Relaxed structures from a DFT study of Cr on Ge's site in GeTe (R3m)

They can include metastable forms and reference structures, such as a clean host or a free molecule. Learned potentials proposed many of the starting structures, and made any amorphous part.

A periodic cell (CrGe24Te25, net moment 4 μB), relaxed in DD-RSH-CAM:
50
Lattice="0 0 -10.8076 10.4285 6.0209 -3.6025 0 -12.0418 -3.6025" pbc="T T T"
Ge 8.311 -4.857 -14.49
Ge 10.388 -1.211 -14.483
Te 0.039 -9.609 -12.978
Te 6.291 1.224 -12.952
Te 8.461 4.881 -13.017
Te 2.113 -6.016 -12.942
Te 6.261 -6.019 -12.937
Te 4.193 -2.396 -12.935
Te 8.357 -2.415 -12.949
Ge 4.14 -7.274 -10.86
Ge 6.204 -3.606 -10.872
Ge 10.403 -3.634 -10.865
Ge 4.167 -0.038 -10.855
Ge 8.327 -0.016 -10.879
Ge 10.38 3.597 -10.889
Ge 2.08 -3.609 -10.846
Ge 6.239 3.597 -10.849
Te 2.121 -1.184 -9.383
Te 2.093 -8.434 -9.315
Te 0.032 -4.809 -9.33
Te 4.189 -4.811 -9.325
Te 8.359 -4.821 -9.336
Te 6.279 -1.187 -9.34
Te 4.198 2.423 -9.319
Te 8.351 2.406 -9.334
Ge 2.076 -6.033 -7.258
Ge 4.151 -2.449 -7.278
Ge 2.063 1.189 -7.254
Ge 6.204 1.198 -7.257
Ge 10.414 1.151 -7.271
Ge 8.338 4.809 -7.289
Ge 6.258 -6.023 -7.248
Ge 8.348 -2.422 -7.245
Te 0.024 -7.218 -5.732
Te 4.208 -7.213 -5.748
Te 2.088 -3.6 -5.745
Te 6.282 -3.593 -5.729
Te 0.005 -0.003 -5.733
Te 4.173 0.003 -5.716
Te 8.364 0.007 -5.723
Te 6.258 3.612 -5.709
Ge 4.151 -4.828 -3.675
Ge 2.058 -1.222 -3.663
Ge 6.245 -1.211 -3.657
Ge 4.234 2.439 -3.731
Ge 2.053 -8.419 -3.649
Ge 8.345 2.404 -3.647
Te 0.008 -2.401 -2.135
Te 2.015 1.159 -2.083
Cr 0.034 0.02 -0.25

A periodic cell (CrGe24Te25, charge -1, net moment 5 μB), relaxed in DD-RSH-CAM:
50
Lattice="0 0 -10.8076 10.4285 6.0209 -3.6025 0 -12.0418 -3.6025" pbc="T T T"
Ge 8.305 -4.862 -14.505
Ge 10.399 -1.231 -14.517
Te 8.359 -2.421 -12.964
Te 8.38 4.834 -12.969
Te 0.035 -9.601 -12.94
Te 2.117 -6.006 -12.94
Te 6.262 -6.016 -12.937
Te 4.189 -2.4 -12.939
Te 6.265 1.207 -12.943
Ge 4.158 -7.269 -10.87
Ge 6.253 -3.626 -10.861
Ge 10.413 -3.626 -10.88
Ge 8.339 -0.011 -10.877
Ge 6.259 3.609 -10.882
Ge 10.371 3.595 -10.903
Ge 2.081 -3.602 -10.833
Ge 4.16 -0.044 -10.84
Te 2.096 -8.423 -9.333
Te 0.023 -4.809 -9.332
Te 4.199 -4.824 -9.333
Te 8.38 -4.809 -9.336
Te 2.132 -1.195 -9.338
Te 6.292 -1.19 -9.337
Te 4.188 2.417 -9.337
Te 8.354 2.407 -9.332
Ge 2.061 -6.022 -7.269
Ge 4.139 -2.429 -7.315
Ge 2.069 1.193 -7.269
Ge 6.217 1.209 -7.266
Ge 10.42 1.202 -7.259
Ge 8.348 4.816 -7.272
Ge 6.243 -6.055 -7.224
Ge 8.355 -2.427 -7.232
Te 2.085 -3.594 -5.761
Te 0.008 -0.001 -5.752
Te 0.018 -7.218 -5.735
Te 4.18 -7.226 -5.739
Te 6.279 -3.601 -5.728
Te 4.184 0 -5.734
Te 8.356 0.019 -5.731
Te 6.278 3.623 -5.72
Ge 4.16 -4.82 -3.674
Ge 2.071 -1.216 -3.677
Ge 6.245 -1.229 -3.668
Ge 4.169 2.401 -3.7
Ge 2.044 -8.426 -3.636
Ge 8.309 2.407 -3.624
Te 0.028 -2.381 -2.13
Te 2.053 1.18 -2.131
Cr 0.043 0.022 -0.183

A periodic cell (CrGe24Te25, charge +4), relaxed in DD-RSH-CAM:
50
Lattice="0 0 -10.8076 10.4285 6.0209 -3.6025 0 -12.0418 -3.6025" pbc="T T T"
Ge 6.199 -8.461 -14.459
Ge 8.308 -4.883 -14.451
Ge 10.415 -1.184 -14.468
Te 0.022 -9.754 -13.052
Te 8.373 -2.424 -12.974
Te 6.326 1.221 -13.005
Te 8.463 4.881 -13.021
Te 2.076 -6.078 -12.894
Te 6.26 -6.053 -12.937
Te 4.191 -2.434 -12.932
Ge 2.093 -3.591 -10.891
Ge 6.21 -3.555 -10.905
Ge 10.372 -3.592 -10.875
Ge 8.315 0.074 -10.859
Ge 4.19 -7.276 -10.844
Ge 8.315 -7.23 -10.846
Ge 4.125 -0.011 -10.842
Ge 10.392 3.64 -10.831
Te 2.077 -1.163 -9.481
Te 2.123 -8.459 -9.364
Te 0.08 -4.788 -9.389
Te 4.225 -4.816 -9.432
Te 6.284 -1.125 -9.414
Te 0.019 -12.026 -9.31
Te 8.388 -4.784 -9.334
Te 4.196 2.393 -9.346
Te 8.362 2.489 -9.329
Ge 2.074 -5.976 -7.226
Ge 6.305 -6.048 -7.238
Ge 4.177 -2.456 -7.236
Ge 8.343 -2.476 -7.232
Ge 2.048 1.144 -7.242
Ge 10.364 1.109 -7.217
Ge 6.232 1.174 -7.2
Te 4.226 -7.203 -5.786
Te 0.024 -7.143 -5.753
Te 2.022 -10.828 -5.746
Te 2.113 -3.553 -5.745
Te 6.304 -3.611 -5.712
Te 4.185 -0.001 -5.732
Te 8.362 -0.024 -5.689
Te 6.318 3.607 -5.707
Ge 4.153 2.398 -3.707
Ge 8.358 2.427 -3.663
Ge 2.031 -8.477 -3.629
Ge 4.091 -4.883 -3.621
Ge 6.214 -1.255 -3.632
Ge 2.01 -1.216 -3.618
Te 0.02 -2.323 -2.035
Cr 0.003 -0.026 -0.265

A periodic cell (CrGe24Te25, charge +4, net moment 2 μB), relaxed in DD-RSH-CAM:
50
Lattice="0 0 -10.8076 10.4285 6.0209 -3.6025 0 -12.0418 -3.6025" pbc="T T T"
Ge 6.232 -8.401 -14.465
Ge 8.32 -4.813 -14.459
Ge 10.408 -1.174 -14.456
Te 0.013 -9.726 -13.065
Te 4.192 -2.432 -12.955
Te 8.358 -2.367 -12.985
Te 6.304 1.226 -12.996
Te 8.463 4.837 -12.999
Te 2.123 -6.062 -12.934
Te 6.299 -6.006 -12.931
Ge 4.178 -7.277 -10.865
Ge 8.316 -7.234 -10.855
Ge 4.152 -0.031 -10.851
Ge 2.041 -10.858 -10.846
Ge 2.12 -3.65 -10.828
Ge 6.202 -3.595 -10.844
Ge 10.353 -3.611 -10.841
Ge 8.276 0.032 -10.833
Ge 10.396 3.652 -10.849
Te 2.109 -8.434 -9.378
Te 0.076 -4.8 -9.357
Te 2.156 -1.238 -9.384
Te 4.187 2.412 -9.39
Te 0.019 -12.011 -9.318
Te 4.252 -4.856 -9.35
Te 8.356 -4.783 -9.318
Te 6.272 -1.14 -9.334
Te 8.351 2.479 -9.324
Ge 4.158 -9.639 -7.294
Ge 6.285 -6.045 -7.252
Ge 8.311 -2.457 -7.25
Ge 4.136 -2.436 -7.274
Ge 10.391 1.098 -7.26
Ge 2.053 -6.016 -7.223
Ge 6.258 1.199 -7.244
Te 4.224 -7.207 -5.775
Te 4.176 0.022 -5.766
Te 2.014 -10.862 -5.745
Te 0.012 -7.168 -5.723
Te 2.107 -3.588 -5.749
Te 6.292 -3.598 -5.734
Te 8.364 0.006 -5.744
Te 6.298 3.623 -5.71
Ge 4.122 -4.866 -3.654
Ge 6.189 -1.24 -3.653
Ge 8.373 2.397 -3.66
Ge 2.021 -8.46 -3.641
Ge 2.025 -1.241 -3.643
Te 0.025 -2.342 -2.054
Cr 0.017 -0.034 -0.263

A periodic cell (CrGe24Te25, charge +2), relaxed in DD-RSH-CAM:
50
Lattice="0 0 -10.8076 10.4285 6.0209 -3.6025 0 -12.0418 -3.6025" pbc="T T T"
Te 8.42 -7.164 -16.586
Ge 8.304 -4.841 -14.478
Ge 10.404 -1.161 -14.453
Te 0.037 -9.756 -13.059
Te 6.291 1.246 -12.969
Te 2.116 -6.055 -12.9
Te 6.284 -6.024 -12.92
Te 4.188 -2.403 -12.921
Te 8.355 -2.379 -12.935
Ge 4.15 -7.281 -10.857
Ge 8.317 -7.236 -10.852
Ge 6.181 -3.624 -10.891
Ge 10.336 -3.634 -10.883
Ge 8.295 -0.006 -10.854
Ge 10.4 3.6 -10.858
Ge 2.068 -3.619 -10.832
Ge 4.098 -0.069 -10.811
Ge 6.255 3.587 -10.845
Te 4.2 -4.829 -9.352
Te 2.052 -1.182 -9.387
Te 6.255 -1.187 -9.354
Te 0.015 -12.032 -9.318
Te 2.105 -8.434 -9.341
Te 0.034 -4.797 -9.314
Te 8.385 -4.806 -9.316
Te 4.207 2.397 -9.333
Te 8.371 2.423 -9.292
Ge 4.131 -9.64 -7.299
Ge 2.061 -6.031 -7.264
Ge 4.149 -2.461 -7.282
Ge 10.394 1.123 -7.278
Ge 2.048 1.165 -7.263
Ge 6.217 1.18 -7.251
Ge 6.258 -6.061 -7.245
Ge 8.341 -2.463 -7.233
Te 4.216 -7.227 -5.763
Te 2.008 -10.831 -5.735
Te 0.017 -7.191 -5.738
Te 2.11 -3.61 -5.747
Te 6.288 -3.612 -5.729
Te 4.18 -0.012 -5.744
Te 8.379 -0.005 -5.735
Te 6.297 3.599 -5.699
Cr 10.417 5.98 -3.839
Ge 2.004 -1.196 -3.657
Ge 2.056 -8.458 -3.621
Ge 4.137 -4.845 -3.633
Ge 6.212 -1.21 -3.631
Ge 8.327 2.438 -3.642
Te 0.02 -2.314 -2.043

A periodic cell (CrGe24Te25, charge +2, net moment 4 μB), relaxed in DD-RSH-CAM:
50
Lattice="0 0 -10.8076 10.4285 6.0209 -3.6025 0 -12.0418 -3.6025" pbc="T T T"
Ge 8.296 -4.822 -14.465
Ge 6.242 -8.427 -14.444
Ge 10.387 -1.168 -14.445
Te 0.032 -9.729 -13.043
Te 8.417 4.85 -12.963
Te 2.094 -6.039 -12.926
Te 6.266 -5.993 -12.916
Te 4.173 -2.399 -12.939
Te 8.345 -2.368 -12.922
Te 6.278 1.228 -12.933
Ge 4.149 -7.293 -10.889
Ge 8.307 -7.229 -10.873
Ge 10.364 -3.654 -10.884
Ge 6.215 -3.614 -10.892
Ge 10.382 3.624 -10.854
Ge 2.087 -3.634 -10.826
Ge 4.154 -0.057 -10.816
Ge 8.312 -0.006 -10.846
Te 2.117 -8.442 -9.357
Te 4.222 -4.838 -9.362
Te 8.336 -4.777 -9.355
Te 0.019 -12.016 -9.324
Te 0.03 -4.798 -9.317
Te 2.163 -1.245 -9.306
Te 6.288 -1.18 -9.32
Te 4.202 2.41 -9.313
Te 8.354 2.447 -9.293
Ge 4.125 -9.654 -7.29
Ge 4.129 -2.461 -7.303
Ge 8.329 -2.454 -7.257
Ge 10.373 1.101 -7.3
Ge 2.056 1.165 -7.277
Ge 6.222 1.201 -7.284
Ge 2.04 -6.051 -7.235
Ge 6.247 -6.054 -7.229
Te 2.104 -3.607 -5.757
Te 4.192 0.003 -5.763
Te 0.021 -7.212 -5.697
Te 4.203 -7.228 -5.746
Te 6.309 -3.607 -5.72
Te 8.378 0 -5.747
Te 6.286 3.621 -5.73
Ge 2.007 -1.23 -3.652
Ge 2.043 -8.44 -3.636
Ge 4.109 -4.839 -3.646
Ge 6.2 -1.231 -3.637
Ge 8.309 2.397 -3.632
Te 0.006 -2.317 -2.066
Te 2.02 1.166 -2.12
Cr 0.024 -0.033 -0.23

A periodic cell (CrGe24Te25, charge -2), relaxed in DD-RSH-CAM:
50
Lattice="0 0 -10.8076 10.4285 6.0209 -3.6025 0 -12.0418 -3.6025" pbc="T T T"
Ge 6.258 -8.41 -14.506
Ge 8.381 -4.841 -14.544
Ge 10.406 -1.241 -14.531
Te 0.025 -9.648 -12.96
Te 4.189 -9.602 -12.966
Te 8.356 -2.406 -12.96
Te 8.419 4.848 -12.996
Te 2.098 -5.996 -12.94
Te 6.292 -6.009 -12.941
Te 4.272 -2.438 -12.873
Te 6.257 1.226 -12.947
Ge 2.07 -10.834 -10.872
Ge 4.15 -7.256 -10.9
Ge 6.292 -3.709 -10.855
Ge 2.022 -3.563 -10.882
Ge 10.412 -3.646 -10.868
Ge 4.19 -0.018 -10.881
Ge 8.304 0.003 -10.896
Ge 10.398 3.625 -10.914
Ge 8.249 -7.252 -10.845
Te 0.023 -4.802 -9.358
Te 4.186 -4.8 -9.369
Te 6.301 -1.209 -9.354
Te 2.025 -1.113 -9.433
Te 2.086 -8.428 -9.312
Te 6.22 -8.437 -9.295
Te 8.353 2.435 -9.33
Te 8.527 -4.923 -9.111
Ge 2.101 -6.047 -7.255
Ge 6.296 -6.011 -7.335
Ge 4.147 -2.448 -7.287
Ge 8.373 -2.428 -7.261
Ge 6.191 1.195 -7.289
Ge 4.087 -9.65 -7.247
Ge 10.376 1.22 -7.244
Te 0.012 -7.218 -5.751
Te 6.275 -3.6 -5.759
Te 4.184 -7.234 -5.682
Te 2.105 -3.611 -5.731
Te 0.032 0.002 -5.716
Te 4.166 0.009 -5.726
Te 8.339 0.033 -5.719
Cr 0.004 -12.034 -3.768
Ge 2.064 -8.378 -3.704
Ge 4.141 -4.836 -3.691
Ge 8.352 2.412 -3.685
Ge 2.112 -1.243 -3.649
Ge 6.256 -1.207 -3.648
Te 0.021 -2.365 -2.09
Te 1.98 1.122 -2.048

A periodic cell (CrGe24Te25, charge -2, net moment 6 μB), relaxed in DD-RSH-CAM with forces of up to 0.11 eV/Å left:
50
Lattice="0 0 -10.8076 10.4285 6.0209 -3.6025 0 -12.0418 -3.6025" pbc="T T T"
Te 8.362 -7.196 -16.565
Ge 8.343 -4.814 -14.563
Ge 10.401 -1.276 -14.573
Ge 6.281 -8.405 -14.51
Te 4.18 -9.623 -12.956
Te 0.031 -9.604 -12.866
Te 2.108 -6.018 -12.9
Te 6.275 -6.009 -12.917
Te 4.181 -2.408 -12.937
Te 8.348 -2.424 -12.925
Te 6.259 1.21 -12.932
Ge 2.076 -10.83 -10.873
Ge 4.171 -7.244 -10.913
Ge 8.31 -7.221 -10.889
Ge 6.308 -3.656 -10.892
Ge 10.405 -3.622 -10.926
Ge 8.347 -0.012 -10.893
Ge 10.377 3.592 -10.931
Ge 2.073 -3.586 -10.828
Ge 4.176 -0.051 -10.838
Te 0.01 -12.032 -9.359
Te 2.085 -8.413 -9.314
Te 6.276 -8.412 -9.311
Te 0.03 -4.798 -9.319
Te 4.205 -4.827 -9.319
Te 8.351 -4.825 -9.287
Te 2.147 -1.186 -9.302
Te 6.312 -1.198 -9.337
Te 8.365 2.414 -9.33
Ge 4.104 -9.647 -7.282
Ge 2.097 -6.037 -7.299
Ge 6.231 -6.031 -7.277
Ge 4.129 -2.431 -7.332
Ge 6.214 1.208 -7.283
Ge 8.379 -2.442 -7.235
Ge 10.413 1.198 -7.247
Te 2.093 -3.602 -5.766
Te 2.017 -10.872 -5.71
Te 0.024 -7.234 -5.739
Te 4.157 -7.244 -5.68
Te 6.288 -3.615 -5.707
Te 4.194 0.002 -5.731
Te 8.351 0.019 -5.724
Cr 0.028 -12.004 -3.765
Ge 2.064 -8.388 -3.684
Ge 4.155 -4.846 -3.691
Ge 2.059 -1.232 -3.683
Ge 6.25 -1.239 -3.659
Ge 8.304 2.403 -3.617
Te 0.028 -2.376 -2.115

A periodic cell (CrGe24Te25, charge +4, net moment 2 μB), relaxed in DD-RSH-CAM:
50
Lattice="0 0 -10.8076 10.4285 6.0209 -3.6025 0 -12.0418 -3.6025" pbc="T T T"
Ge 8.363 -4.831 -14.428
Ge 10.409 -1.165 -14.446
Te 0.026 -9.718 -13.094
Te 6.309 1.24 -12.987
Te 8.46 4.885 -13.029
Te 2.131 -6.07 -12.94
Te 6.318 -6.029 -12.926
Te 4.218 -2.434 -12.932
Te 8.378 -2.379 -12.949
Ge 2.055 -3.611 -10.876
Ge 6.134 -3.599 -10.863
Ge 4.126 -0.024 -10.862
Ge 4.149 -7.241 -10.837
Ge 10.352 -3.633 -10.834
Ge 8.27 -0.002 -10.84
Ge 6.238 3.596 -10.843
Ge 10.427 3.63 -10.828
Te 2.025 -1.147 -9.489
Te 0.054 -4.792 -9.355
Te 4.197 2.417 -9.38
Te 2.108 -8.432 -9.342
Te 4.183 -4.809 -9.339
Te 8.397 -4.836 -9.266
Te 6.238 -1.149 -9.338
Te 8.366 2.457 -9.324
Ge 6.276 -6.015 -7.279
Ge 8.335 -2.439 -7.275
Ge 10.388 1.089 -7.257
Ge 2.047 -6.036 -7.238
Ge 4.201 -2.448 -7.244
Ge 2.065 1.187 -7.237
Ge 6.24 1.188 -7.234
Ge 8.298 4.787 -7.246
Te 4.228 -7.199 -5.784
Te 2.13 -3.602 -5.75
Te 6.31 -3.581 -5.755
Te 0.002 -7.177 -5.729
Te 0.047 0.021 -5.699
Te 4.185 0.015 -5.741
Te 8.362 0.003 -5.737
Te 6.277 3.621 -5.691
Ge 2.055 -8.462 -3.655
Ge 4.188 2.416 -3.718
Ge 8.358 2.421 -3.677
Ge 4.144 -4.885 -3.633
Ge 2.032 -1.262 -3.632
Ge 6.231 -1.232 -3.632
Te 0.013 -2.36 -2.066
Te 2.027 1.167 -2.138
Cr 0.001 -0.003 -0.312

A periodic cell (CrGe24Te25, charge +2, net moment 2 μB), relaxed in DD-RSH-CAM:
50
Lattice="0 0 -10.8076 10.4285 6.0209 -3.6025 0 -12.0418 -3.6025" pbc="T T T"
Ge 8.33 -4.842 -14.444
Ge 10.401 -1.176 -14.446
Te 0.036 -9.73 -13.077
Te 6.306 1.24 -12.965
Te 8.445 4.872 -13.005
Te 2.108 -6.055 -12.933
Te 6.281 -6.022 -12.909
Te 4.216 -2.413 -12.927
Te 8.362 -2.396 -12.924
Ge 4.145 -7.252 -10.862
Ge 2.059 -3.601 -10.875
Ge 6.15 -3.59 -10.882
Ge 10.387 -3.625 -10.86
Ge 4.138 -0.018 -10.868
Ge 8.285 -0.014 -10.848
Ge 6.234 3.596 -10.832
Ge 10.402 3.61 -10.841
Te 2.024 -1.132 -9.475
Te 2.1 -8.432 -9.326
Te 0.049 -4.807 -9.345
Te 4.184 -4.803 -9.337
Te 8.413 -4.841 -9.282
Te 6.241 -1.173 -9.33
Te 4.197 2.418 -9.331
Te 8.355 2.425 -9.306
Ge 6.267 -6.013 -7.275
Ge 8.343 -2.444 -7.272
Ge 10.397 1.098 -7.275
Ge 2.066 1.188 -7.263
Ge 6.225 1.188 -7.259
Ge 8.317 4.799 -7.276
Ge 2.074 -6.03 -7.245
Ge 4.186 -2.452 -7.24
Te 4.229 -7.206 -5.761
Te 0.022 -7.189 -5.722
Te 2.109 -3.608 -5.719
Te 6.294 -3.582 -5.743
Te 0.026 0.011 -5.714
Te 4.181 0.007 -5.722
Te 8.364 -0.001 -5.733
Te 6.276 3.62 -5.72
Ge 2.058 -8.455 -3.662
Ge 2.055 -1.237 -3.658
Ge 4.22 2.433 -3.726
Ge 8.357 2.406 -3.673
Ge 4.134 -4.866 -3.644
Ge 6.247 -1.216 -3.641
Te 0.015 -2.341 -2.08
Te 2.057 1.185 -2.143
Cr 0.003 -0.002 -0.309

A periodic cell (CrGe24Te25, charge +2, net moment 4 μB), relaxed in DD-RSH-CAM:
50
Lattice="0 0 -10.8076 10.4285 6.0209 -3.6025 0 -12.0418 -3.6025" pbc="T T T"
Ge 8.33 -4.842 -14.467
Ge 10.385 -1.173 -14.473
Te 0.02 -9.686 -13.008
Te 6.284 1.23 -12.962
Te 2.114 -6.029 -12.936
Te 6.286 -6.01 -12.913
Te 4.2 -2.4 -12.921
Te 8.366 -2.381 -12.947
Te 8.342 4.812 -12.908
Ge 4.166 -7.269 -10.886
Ge 10.389 -3.654 -10.878
Ge 2.067 -3.614 -10.852
Ge 6.185 -3.597 -10.893
Ge 8.311 -0.021 -10.859
Ge 10.404 3.607 -10.864
Ge 4.146 -0.037 -10.833
Ge 6.266 3.614 -10.834
Te 2.124 -8.423 -9.368
Te 4.215 -4.801 -9.355
Te 2.052 -1.165 -9.407
Te 0.028 -4.792 -9.333
Te 8.421 -4.828 -9.299
Te 6.267 -1.182 -9.333
Te 4.197 2.42 -9.307
Te 8.37 2.422 -9.311
Ge 4.181 -2.467 -7.268
Ge 10.409 1.13 -7.29
Ge 2.067 1.19 -7.283
Ge 6.219 1.216 -7.283
Ge 8.332 4.807 -7.282
Ge 2.057 -6.043 -7.242
Ge 6.25 -6.045 -7.248
Ge 8.336 -2.429 -7.249
Te 4.21 -7.22 -5.756
Te 4.199 0.024 -5.765
Te 8.381 0.025 -5.753
Te 0.025 -7.21 -5.717
Te 2.125 -3.612 -5.742
Te 6.296 -3.607 -5.73
Te 0.037 0.017 -5.733
Te 6.297 3.632 -5.745
Cr 10.415 6.01 -3.834
Ge 4.141 -4.838 -3.654
Ge 2.033 -1.222 -3.674
Ge 4.15 2.393 -3.725
Ge 2.045 -8.438 -3.628
Ge 6.226 -1.223 -3.64
Ge 8.321 2.409 -3.646
Te 2.081 1.198 -2.178
Te 0.033 -2.341 -2.095

A periodic cell (CrGe24Te25, charge -2, net moment 4 μB), relaxed in DD-RSH-CAM:
50
Lattice="0 0 -10.8076 10.4285 6.0209 -3.6025 0 -12.0418 -3.6025" pbc="T T T"
Ge 10.424 -1.203 -14.573
Ge 8.299 -4.84 -14.507
Te 8.374 4.833 -12.958
Te 0.014 -9.598 -12.917
Te 2.092 -6.008 -12.9
Te 6.242 -6.018 -12.926
Te 4.165 -2.419 -12.905
Te 8.332 -2.426 -12.92
Te 6.257 1.192 -12.94
Ge 4.162 -7.246 -10.878
Ge 2.116 -3.594 -10.876
Ge 6.279 -3.598 -10.911
Ge 10.415 -3.602 -10.889
Ge 8.379 -0.008 -10.922
Ge 6.265 3.615 -10.888
Ge 10.385 3.582 -10.9
Ge 4.165 -0.061 -10.83
Te 2.081 -8.42 -9.326
Te 0.009 -4.827 -9.298
Te 4.166 -4.835 -9.295
Te 8.365 -4.812 -9.334
Te 2.129 -1.213 -9.319
Te 6.279 -1.209 -9.304
Te 10.418 -1.211 -9.297
Te 4.183 2.412 -9.33
Te 8.341 2.391 -9.325
Ge 4.171 -2.425 -7.358
Ge 2.086 -5.994 -7.317
Ge 8.386 -2.399 -7.284
Ge 2.082 1.199 -7.266
Ge 6.234 1.2 -7.271
Ge 8.351 4.819 -7.285
Ge 6.239 -6.035 -7.222
Te 4.162 -7.223 -5.733
Te 2.072 -3.617 -5.723
Te 6.254 -3.607 -5.691
Te 0 -0.001 -5.75
Te 4.182 -0.011 -5.726
Te 8.33 0 -5.698
Te 6.273 3.619 -5.714
Ge 0.022 -4.819 -3.696
Ge 4.192 -4.789 -3.726
Ge 2.087 -1.226 -3.682
Ge 6.279 -1.231 -3.704
Ge 4.167 2.404 -3.711
Ge 2.034 -8.409 -3.626
Ge 8.322 2.394 -3.617
Te 0.019 -2.394 -2.133
Te 2.043 1.178 -2.128
Cr 0.045 0.022 -0.178

A periodic cell (CrGe24Te25, charge +1, net moment 3 μB), relaxed in DD-RSH-CAM:
50
Lattice="0 0 -10.8076 10.4285 6.0209 -3.6025 0 -12.0418 -3.6025" pbc="T T T"
Ge 8.312 -4.859 -14.466
Ge 10.378 -1.192 -14.46
Te 0.019 -9.704 -13.019
Te 2.102 -6.04 -12.938
Te 6.261 -6.023 -12.919
Te 4.192 -2.405 -12.917
Te 8.357 -2.415 -12.931
Te 6.275 1.211 -12.948
Te 8.341 4.812 -12.915
Ge 4.151 -7.274 -10.859
Ge 6.173 -3.582 -10.887
Ge 10.405 -3.647 -10.877
Ge 8.313 -0.017 -10.87
Ge 10.381 3.6 -10.863
Ge 2.059 -3.614 -10.841
Ge 4.146 -0.028 -10.846
Ge 6.255 3.607 -10.841
Te 2.04 -1.161 -9.415
Te 2.104 -8.435 -9.322
Te 0.014 -4.817 -9.321
Te 4.192 -4.801 -9.331
Te 8.409 -4.839 -9.298
Te 6.252 -1.188 -9.336
Te 4.185 2.411 -9.298
Te 8.346 2.406 -9.317
Ge 4.16 -2.464 -7.255
Ge 10.416 1.108 -7.284
Ge 2.068 1.188 -7.251
Ge 6.209 1.202 -7.256
Ge 8.336 4.808 -7.283
Ge 2.063 -6.031 -7.239
Ge 6.236 -6.042 -7.239
Ge 8.331 -2.438 -7.239
Te 0.017 -7.216 -5.711
Te 4.19 -7.219 -5.744
Te 2.091 -3.605 -5.726
Te 6.268 -3.608 -5.719
Te 0.008 0.001 -5.719
Te 4.18 0.012 -5.718
Te 8.37 0.004 -5.728
Te 6.274 3.617 -5.721
Cr 10.413 6.006 -3.854
Ge 4.147 -4.842 -3.665
Ge 2.048 -1.214 -3.672
Ge 4.191 2.416 -3.736
Ge 2.054 -8.445 -3.64
Ge 6.242 -1.226 -3.636
Ge 8.319 2.393 -3.636
Te 2.079 1.196 -2.169
Te 0.017 -2.347 -2.094
